Calculated properties

| Crystal | Space group | Case | Theory | Calculated energy band gap [eV] | experiment |
|---|---|---|---|---|---|
| Co$_{8}$AsP$_{3}$ | #6 | - | GGA-PBEsol | 0.00 | - |
| BaPbNb$_{2}$O$_{6}$ | #123 | - | revTPSS | 0.00 | - |
| zinc-blende ZnTe | - | (110) surface plane, slab thickness = 4.4 Å | HSE06@PBE | 3.16 | bulk ZnTe (zinc blende, F-43m): band gap 2.25 eV |
| TaTiSi2 | Pmc21 | - | r2SCAN+SOC | 0.00 | - |
| ZrTiO4 | Pmma | (100) surface, 5.8 Å film | GGA-PBEsol | 2.18 | bulk ZrTiO4 (alloy, Pbcn): band gap 3.65 eV (diffuse reflectance at room temperature) |
| TiVO$_{4}$ | #119 | - | LDA | 0.00 | - |
| WO$_{2}$ | #194 | isolated sheet, 1-layer-thick film | PBE0@PBE | 2.79 | - |
| CdZn$_{3}$SeS$_{2}$Te | #25 | - | HSE06@PBE | 1.65 | - |
| MgZnO$_{2}$ | #166 | (10$\bar{1}$0) surface plane, slab thickness = 3.5 Å | HSE06@PBE | 3.07 | MgZnO2 (alloy, P63mc): band gap 4.5 eV (film) |
| CaAgAs | P63/mmc | - | GGA-PBEsol | 0.00 | - |
| Fe$_{2}$VN$_{3}$ | #156 | (11$\bar{2}$0) surface plane, slab thickness = 6.0 Å | GGA-PBEsol | 0.00 | - |
| Y$_{2}$Sc$_{2}$AlInN$_{6}$ | #8 | - | PBE0 | 2.55 | - |
| Zn$_{4}$S$_{3}$Se | #156 | - | HSE | 2.82 | - |
| rutile SnO$_{2}$ | #136 | (100) surface plane, slab thickness = 11.9 Å | LDA | 1.29 | bulk SnO2 (tetragonal, P42/mnm): band gap 3.6 eV |
| Al$_{5}$P$_{3}$As$_{2}$ | #160 | - | HSE | 2.07 | - |
| rock-salt BaO | #225 | - | PBE+D3(BJ) | 2.06 | band gap 4.0 eV (rocksalt) |